Calculated properties

1. monoclinic In2BaO4 (P21/c, monoclinic): r²SCAN+D3 unit-cell edge length a 10.386 Å, lattice parameter b 5.831 Å, c-axis lattice parameter 14.424 Å, angle between the a and c axes 109.97 °
2. trigonal ZrLi2F6 (P-31m, trigonal): optB88-vdW unit-cell edge length a 4.983 Å, c-axis lattice parameter 4.664 Å [experimental value: a = 4.98, c = 4.66 Å]
3. Cr3Si-type Mo3Si: SCAN unit-cell edge length a 4.876 Å [experimental value: a = 4.89 Å]
4. tetragonal Ga3Fe (P42/mnm, tetragonal): r²SCAN+rVV10 unit-cell edge length a 6.168 Å, c-axis lattice parameter 6.465 Å [experimental value: a = 6.266, c = 6.559 Å (Guinier X-ray powder diffraction)]
5. orthorhombic W2BiErO9 (Pnma, orthorhombic): revTPSS unit-cell edge length a 32.033 Å, lattice parameter b 5.636 Å, c-axis lattice parameter 3.939 Å [experimental value: a = 32.112, b = 5.64, c = 3.958 Å (293 K, diffraction, on the paper's own axes)]
6. antifluorite K2O: revPBE+D3 unit-cell edge length a 6.398 Å [experimental value: a = 6.436 Å (anti-fluorite, 298 K)]
7. orthorhombic ZnHoCsTe3 (Cmcm, orthorhombic): optB88-vdW unit-cell edge length a 4.400 Å, lattice parameter b 16.751 Å, c-axis lattice parameter 11.635 Å [experimental value: a = 4.376, b = 16.721, c = 11.582 Å (153 K, X-ray diffraction, on the paper's own axes)]
8. cubic VN: r²SCAN+D4 unit-cell edge length a 4.133 Å [experimental value: a = 4.137 Å (fcc)]
9. antifluorite Li2S (Fm-3m, cubic): r²SCAN unit-cell edge length a 5.690 Å [experimental value: a = 5.719 Å (fluorite)]
10. chalcopyrite InAgSe2 (I-42d, tetragonal): DFT-LDA unit-cell edge length a 5.986 Å, c-axis lattice parameter 11.766 Å [experimental value: a = 6.09 Å (298 K)]
11. chalcopyrite InAgTe2: LAK unit-cell edge length a 6.686 Å, c-axis lattice parameter 13.071 Å [experimental value: a = 6.46 Å]
12. orthorhombic CdYCsSe3 (Cmcm, orthorhombic): HSEsol unit-cell edge length a 4.227 Å, lattice parameter b 15.889 Å, c-axis lattice parameter 11.013 Å [experimental value: a = 4.239, b = 15.819, c = 11.064 Å (153 K, diffraction, on the paper's own axes)]
13. Al2SiO4(OH)2 (Pnma): MS2 unit-cell edge length a 8.946 Å, lattice parameter b 8.528 Å, c-axis lattice parameter 4.667 Å
14. rhombohedral CoCO3 (R-3c, rhombohedral): revPBE unit-cell edge length a 4.730 Å, c-axis lattice parameter 15.318 Å [experimental value: a = 4.68 Å (cobaltocalcite)]
15. C15 Al2Ca: BEEF-vdW unit-cell edge length a 7.985 Å [experimental value: a = 8.02 Å (C15 Laves)]
16. monoclinic WO2: r²SCAN+rVV10 unit-cell edge length a 5.546 Å, lattice parameter b 4.905 Å, c-axis lattice parameter 5.657 Å, angle between the a and c axes 120.73 ° [experimental value: a = 5.575, b = 4.9, c = 5.663 Å (polycrystal, powder X-ray diffraction, on the paper's own axes)]
17. Magnéli phase V4O7: GGA-PBEsol unit-cell edge length a 5.484 Å, lattice parameter b 6.722 Å, c-axis lattice parameter 6.973 Å, lattice angle α 64.33 °, angle between the a and c axes 70.52 °, γ 75.00 ° [experimental value: a = 5.504 Å (four-circle X-ray diffraction, on the paper's own axes)]
18. spinel Cr2CdO4: GGA-PBEsol unit-cell edge length a 8.554 Å [experimental value: a = 8.584 Å (spinel)]
19. O'3-NiNaO2: vdW-DF2 unit-cell edge length a 5.584 Å, lattice parameter b 2.911 Å, c-axis lattice parameter 5.673 Å, angle between the a and c axes 111.90 ° [experimental value: a = 5.319, b = 2.845, c = 5.583 Å (Rietveld refinement of powder X-ray and neutron diffraction, on the paper's own axes)]
20. tetragonal MnNa2Ge2Se6 (I4/mcm, tetragonal): rev-vdW-DF2 unit-cell edge length a 7.766 Å, c-axis lattice parameter 18.953 Å [experimental value: a = 7.772, c = 19.077 Å (153 K, diffraction)]
21. rhombohedral Fe2YbO4 (R-3m, rhombohedral): revPBE unit-cell edge length a 3.476 Å, c-axis lattice parameter 25.657 Å [experimental value: a = 3.45 Å]
22. NdB6 (Pm-3m): optB86b-vdW unit-cell edge length a 4.128 Å [experimental value: a = 4.1 Å (D2_1 (CaB6 type))]
23. monoclinic CrSrO4: vdW-DF2 unit-cell edge length a 6.923 Å, lattice parameter b 7.547 Å, c-axis lattice parameter 8.777 Å, angle between the a and c axes 126.62 ° [experimental value: a = 7.065, b = 7.376, c = 6.741 Å (monazite-type, P21/n setting, powder XRD, on the paper's own axes)]
24. chalcopyrite ZnGeAs2: HSE06+D3 unit-cell edge length a 5.621 Å, c-axis lattice parameter 11.054 Å [experimental value: a = 5.671, c = 11.153 Å (experimental value quoted from earlier work)]